Computed values

Formula	Symmetry	System	Functional	Result	observed
tungsten diarsenide (WAs₂)	C2/m	-	r2SCAN meta-GGA	shear modulus 95 GPa; Young's modulus 238 GPa	-
scandium orthoniobate (ScNbO₄)	I4̄m2	gap: HSE06, wavelength: 193, thickness: 500	r2SCAN meta-GGA	theoretical Kane energy of the transition across the least direct gap 1.96 eV	-
Sr2La2TaNbV2O12	Pc	gap: own, wavelength: 589, thickness: 30	r2SCAN+U	theoretical height of the onset of absorption above the band gap 0.26 eV; theoretical Kane energy of the transition across the least direct gap 0.00 eV; refractive index at 589 nm 2.10; birefringence at 589 nm 0.323	-
Cs2AlOHF5	P21/c	-	r2SCAN+rVV10	formation energy -3.0 eV per atom	-
ZnGaGeN3	Cm	-	r2SCAN meta-GGA	bulk modulus 187 GPa	-
NbReSi	P-62m	-	DFT (PBEsol)	bulk modulus 263 GPa	-
CoAl(BO3)2	R-3	temperature: 300, grain: 20, mass of: Al, mass: 69.7	Boltzmann equation in r2SCAN+U, with Al's mass set to 69.7	mean lattice thermal conductivity in grains of 20 nm at 300 K by the Boltzmann equation in r2SCAN+U, with one element's mass changed 9.33 W/(m K)	-
Cu₃MgH	Pm3̄m	spin-orbit: if heavy	linear response in r2SCAN	electron-phonon coupling λ 1.68	-
Ga₁₂ZnK₄P₁₀(110) surface	I4̄3m	-	r2SCAN meta-GGA	surface energy 0.7 J/m²	-
Zr₈O₁₅	P1	-	r2SCAN meta-GGA	density 5.73 g/cm³; energy above competing phases 46 meV/atom; cohesive energy 7.45 eV/atom	-
FeSe2	Pa-3	-	r2SCAN meta-GGA	volume 16 Å³ per atom	FeSe2 (Pnnm): volume 16.48 Å³/atom (50 K, diffraction)
Ta₇LuO₁₉	P6̄c2	-	r2SCAN meta-GGA	free path beyond which half of the heat is carried at 300 K by the Boltzmann equation in r2SCAN 5.6 nm; share of the heat-carrying phonons' scattering that is by four-phonon collisions at 300 K by the Boltzmann equation in r2SCAN 15.0 %	-
V₄Hf₃O₁₆	C2	no spin	r2SCAN+U	shear modulus 54 GPa; Young's modulus 146 GPa	-
chalcopyrite BeCN₂	-	-	time-dependent r2SCAN	main peak of electron energy loss by TDDFT 31.1 eV	-
Bi2MgO6	Pbcn	-	HSE06 hybrid DFT	theoretical band gap 1.2 eV	Bi2MgO6 (trirutile, P42/mnm): band gap 1.66 eV (powder, UV-Vis diffuse reflectance)
rhombohedral perovskite CuLaO₃(101̄4) surface	-	-	r2SCAN meta-GGA	work function 5.8 eV	-
SrTi2O5	Cmcm	-	r2SCAN meta-GGA	formation energy -3.3 eV per atom	-
TaC	P63/mmc	(10-12) surface	DFT (PBEsol)	work function 3.9 eV	TaC (Fm-3m): work function 3.8 eV
sodium orthophosphate (Na₃PO₄)	I4̄2m	-	HSE06 hybrid DFT	theoretical band gap 5.7 eV	-
Al₄Sc	Cmmm	-	r2SCAN meta-GGA	bulk modulus 92 GPa	-
strontium gallate (SrGa₂O₄)	P2₁/c	-	HSE06 hybrid DFT	theoretical band gap 4.9 eV	SrGa2O4 (phase not stated): optical gap 4.7 eV (optical absorption)
TlAsSe2	Cc	-	MPB, on r2SCAN+rVV10 with the gap of HSE06	least pitch of two waveguides at 1550 nm 988 nm	-
LiCs₃F₄	R3̄c	-	HSE06 hybrid DFT	theoretical least direct gap 7.31 eV	-
Pb₃GeTe₄	I4̄3m	-	r2SCAN+rVV10	formation energy -0.3 eV per atom	-